According to PBE, SrCa4As2Te (I4/mcm) has a density of 3.62 g/cm³, an energy above competing phases of 76 meV/atom, a cohesive energy of 3.30 eV/atom and a states at Fermi level of 0.19 per eV per atom.

At the r²SCAN level, MoNbSi₂N₅ (R3m) shows a volume of 10.6 Å³/atom.

Experiment gives Fe2Sr3O5 (Immm) an ordered moment of 2.76 μB (for Fe, 1.4 K, neutron powder diffraction). According to r2SCAN+U, Fe₂Sr₃O₅ (Immm) has a largest atomic moment of 3.37 μB, a magnetisation of 0.00 T and a lead of parallel spins over the best other order of -105 meV per magnetic atom.

According to r²SCAN, Os3Ir2Cu3 (P-6m2) has a volume of 13.4 Å³/atom.